First-principles data

formula; symmetry; case; method; remark; result; experimental value
Au2Sn; I4/mmm; (001) surface, 12.7 Å film; r2SCAN+SOC; doubtful: it includes the strain energy of another functional's geometry; γ_surf 1.00 J m⁻²; -
triclinic AlPTe2Se2; P1; -; r2SCAN; -; "G_VRH 11.76 GPa; Young's modulus E in the Hill approximation 29.09 GPa; ν_H 0.236; v_L (polycrystal) 2.830 km/s; transverse wave speed c_T in a polycrystalline solid 1.663 km/s; elastic-constant Debye temperature T_D 175.3 K"; -
(001)-oriented orthorhombic Ba6Mg2In surface; Fmmm; thickness t = 9.1 Å; r2SCAN; -; γ_surf 0.37 J m⁻²; -
rhombohedral WTi2Si2C5; R3m; -; PET-OMat-S (machine-learned potential); -; "G_VRH 62.68 GPa; Young's modulus E in the Hill approximation 168.8 GPa; C11 303.1 GPa; C12 117.4 GPa; C13 111.7 GPa; C33 367.0 GPa"; -
Ca4Bi2Sb; I-42d; -; r2SCAN; -; "unit cell dimension a 9.561 angstrom; unit-cell parameter c 9.644 angstrom"; -
monoclinic Al5N4As; Cm; point defect V_N^0 (site 1 of 2), 30-atom simulation cell; mBEEF; -; average DOS within approximately ±0.4 eV of the Fermi level 0.084 states/eV per atom; -
tetragonal Ti2Ir2NiCuAl2; P-4m2; point defect Ni_Al^0, relative to the pure elements, supercell of 32 atoms; r2SCAN; -; energy of formation 1.77 eV; -
LiAg3ZrSe4; P-43m; -; SevenNet-0 (machine-learned potential); -; volume 27.2 A^3/atom; -
orthorhombic YAuAl; Pnma; point defect Pt_Au, 1-in-8 replacement; r2SCAN+SOC; -; average DOS within approximately ±0.4 eV of the Fermi level 0.489 states/eV per atom; -
trigonal Mg3Y3PtCuZn; P3; point defect V_Mg^0, relative to the pure elements, supercell of 27 atoms; r2SCAN+SOC; doubtful: it includes the strain energy of another functional's geometry; energy of formation 1.67 eV; -
(010)-oriented orthorhombic TaRh6Pt5 surface; Cmmm; thickness t = 11.6 Å; r2SCAN; -; average DOS within approximately ±0.2 eV of the Fermi level 1.181 states/eV per atom; -
D019 Fe3Ge; P63/mmc; -; AM05; -; "average DOS within approximately ±0.4 eV of the Fermi level 0.885 states/eV per atom; spin polarization near E_F -27.30 %; largest on-site spin moment 2.076 Bohr magnetons"; ordered moment = 2 μB (hexagonal kagome, Mn3Sn type, for Fe)
(11-20)-oriented trigonal UCu2As2 surface; P-3m1; thickness t = 8.0 Å; rVV10; -; net magnetization 0.40 Bohr magnetons per atom; -
Pd2AgSn; P4/mmm; neutral Ag interstitial, 32-atom cell; r2SCAN; doubtful: a label or description may not fit the structure that was computed; max. displacement of host atoms 2.329 angstrom; -
beta1-Ni3Si; -; point defect Mg_Si, 1-in-8 replacement; HSE06; doubtful: it includes the strain energy of another functional's geometry; substitution energy E_sub 1.88 eV; -
SnNi2Se2S; C2/m; -; HSE06; doubtful: it relaxed to a cell whose proportions differ from the given one's by over 8%; ΔH_mix relative to SnNi2Se3 (P-3m1) and SnNi2S3 (P-3m1) 23.57 meV/atom; -
(0001)-oriented rhombohedral Fe3Ir surface; R-3m; thickness t = 5.1 Å; LDA; -; "average DOS within approximately ±0.2 eV of the Fermi level 1.237 states/eV per atom; spin polarization near E_F 0.29 %; largest on-site spin moment 2.608 Bohr magnetons"; -
CoGeO3; C2/c; (001) surface, 9.9 Å film; PBEsol; -; largest on-site spin moment 2.515 Bohr magnetons; -
(001)-oriented monoclinic V10Mo surface; C2/m; thickness t = 11.2 Å; r2SCAN; -; γ_surf 3.09 J m⁻²; -
(110)-oriented tetragonal Zr3S surface; I-4; thickness t = 15.2 Å; HSE06; doubtful: it includes the strain energy of another functional's geometry; γ_surf 1.62 J m⁻²; -
hexagonal Y5Si3; P63/mcm; point defect Ti_Si, 1-in-12 replacement; PBEsol; -; substitution energy E_sub 3.53 eV; -
rhombohedral CsSrBr3; R-3; point defect V_Br^0, 30-atom simulation cell; r2SCAN; -; max. displacement of host atoms 0.266 angstrom; -
rhombohedral SnGeO3; R-3; -; r2SCAN+rVV10; -; "unit cell dimension a 4.924 angstrom; unit-cell parameter c 20.86 angstrom; mass density 5.444 g/cm^3; mean nearest-neighbour (NN) spacing 1.935 angstrom; average layer spacing d_avg 6.954 angstrom"; -
trigonal In5AlP2As4; P3m1; point defect Ti_In (site 2 of 5), 20% Ti substitution; r2SCAN+SOC; -; "cell spin magnetic moment 0.992 Bohr magnetons; largest on-site spin moment 0.872 Bohr magnetons; max. abs. orbital moment on a single atom 0.019 Bohr magnetons"; -
Al2GaB3N6; P31m; neutral B vacancy, 36-atom cell; r2SCAN; -; "mean radial displacement of the defect's first coordination shell (positive outward) 0.093 angstrom; max. displacement of host atoms 0.388 angstrom"; -
rhombohedral SnGe4Se4Te; R3m; -; HISS; -; calculated band-gap energy 0.50 eV; -
(11-20)-oriented rhombohedral Sr2NiCu surface; R3m; thickness t = 6.2 Å; r2SCAN; -; workfunction 2.93 eV; -
TiTaSn; -; film with its surfaces parallel to the (001) planes, around 7 Å in thickness; r2SCAN; -; workfunction 4.08 eV; -
(110)-oriented tetragonal Y2NiIn surface; P4/mmm; thickness t = 12.0 Å; LDA; doubtful: it includes the strain energy of another functional's geometry; γ_surf 1.15 J m⁻²; -
(10-10)-oriented hexagonal CaIrSn surface; P-62m; thickness t = 18.6 Å; r2SCAN; -; γ_surf 1.16 J m⁻²; -
orthorhombic AuCu2Zn; Pmm2; -; PBEsol; -; average DOS within approximately ±0.4 eV of the Fermi level 0.290 states/eV per atom; -
triclinic Hf2Zr16Zn3N3; P-1; pair in the far arrangement; PBEsol; -; "average DOS within approximately ±0.4 eV of the Fermi level 0.849 states/eV per atom; pair binding energy (negative = bound) 0.008 eV"; -